Computed values

Q: What does r2SCAN with spin–orbit coupling give for CsPb(CO3)F in #187?
A: The r2SCAN gap with the coupling is 3.27 eV.
Experimentally, CsPb(CO3)F (P-6m2) has a band gap of 4.1 eV (experimental value quoted from Tran et al. 2014).